Computed values

Formula, Space group, System, measured, Theory, Remark, Result
Ta2ZrCN2, P3m1, -, -, r²SCAN, -, mass per unit volume 12.08 g/cc; mean nearest-neighbour (NN) spacing 2.212 Å; a-axis lattice constant 3.174 Å; lattice parameter c 7.769 Å; ⟨d⟩ from the Ta site to its 6 NNs 2.212 Å
TiAgCuSn, F-43m, -, -, PET-OMat-S (machine-learned potential), -, elastic stiffness constant C11 85.97 GPa; elastic stiffness constant C12 108.6 GPa; elastic stiffness constant C44 31.69 GPa
Ba4SbTe2Cl, I4/mmm, -, -, GGA-PBEsol, -, elastic stiffness constant C33 60.62 GPa; elastic stiffness constant C44 10.32 GPa; Poisson's ratio (Hill) 0.259; vL (polycrystal) 3.213 km/s; polycrystalline shear wave velocity 1.832 km/s; ΘD (elastic) 176.7 K
LaSc2Br3At6, Cm, -, -, HSE06+D3(BJ), -, theoretical Eg (direct) 1.918 eV
Zr2Si2TeSe, P4mm, -, -, LDA+SOC, doubtful: it includes the strain energy of another functional's geometry, E_f -1.03 eV per atom
Sn2Ge2SSe3, Pm, +3% biaxial strain in the (001) plane, -, rVV10, -, E_strained − E_unstrained 10.12 meV per atom; average of the two in-plane principal stresses (tension taken as positive) 1.899 GPa
ordered HfS0.5Se1.5, P-3m1, -, "HfS0.5Se1.5 (alloy, P-3m1): band gap 1.35 eV (300 K, optical absorption edge)", HSE, -, theoretical energy band gap 1.23 eV
LiNi7, Fm-3m, on the lattice of PtNi7, -, HSE, -, lowest zone-centre optic mode frequency (negative when imaginary) 120.7 cm⁻¹
Ga6Si5, R-3c, on the lattice of Al6Si5, -, HSE, -, theoretical energy band gap 0.67 eV
Ru7Al, Fm-3m, -, -, r²SCAN, -, lowest zone-centre optic mode frequency (negative when imaginary) 36.39 cm⁻¹
OsSb2, Pnnm, -, volume 21.26 Å³/atom (diffraction), LAK, -, V/N 22.5 Å³ per atom
Ir2CuAl6, P-3m1, -, -, r2SCAN+SOC, -, V/N 16.5 Å³ per atom
La4SeS3F4, Fmm2, -, -, r²SCAN, -, mass per unit volume 5.499 g/cc; mean nearest-neighbour (NN) spacing 2.637 Å; a-axis lattice constant 8.152 Å; b lattice parameter 8.312 Å; lattice parameter c 14.38 Å; mean bond length at the S site for 12-fold coordination 3.144 Å
Cr3Si-type Ti3Pt, -, -, -, PBEsol+DMFT, -, maximum PM-phase persistent d-shell moment 0.204 Bohr magnetons; maximum short-time (τ = 0) d-shell moment 1.643 Bohr magnetons; ratio of the quasiparticle effective mass to the band mass 1.209
La5AgS8, F-43m, -, -, HSE, -, V/N 30.4 Å³ per atom
ordered Hg0.5Zn0.5Se, Cm, at 1 GPa, -, PET-MAD-S 1.6 (machine-learned potential), -, lowest zone-centre optic mode frequency (negative when imaginary) 18.87 cm⁻¹
TaSi4GeC4, Cm, -, -, GGA-PBEsol, -, ΘD (elastic) 561.1 K
ScLaInSn, F-43m, -, -, HSE, -, DOS within ~0.2 eV of EF 0.702 states/eV per atom; avg. Fermi velocity vF 4.579 10⁵ m/s
ZnIr2Se4, Fd-3m, -, -, r²SCAN, -, theoretical Eg (direct) 0.934 eV
MnRuCoAl, F-43m, -, -, r2SCAN+SOC, -, magnetic moment per atom 0.77 μ_B/atom
ordered Mg0.25Cd0.75Se0.25Te0.5S0.25, Pm, -, -, GW (G0W0@PBEsol), -, theoretical energy band gap 1.05 eV
BeHg3S2Se2, Fmm2, +2% biaxial strain in the (001) plane, -, SevenNet-0+D3(BJ) (machine-learned potential), -, V/N 24.0 Å³ per atom
ordered Cd0.75Zn0.25Te, Pmm2, -, -, GGA-PBEsol, -, V/N 32.5 Å³ per atom
AuSi, Immm, -, -, AM05, -, lowest zone-centre optic mode frequency (negative when imaginary) 29.46 cm⁻¹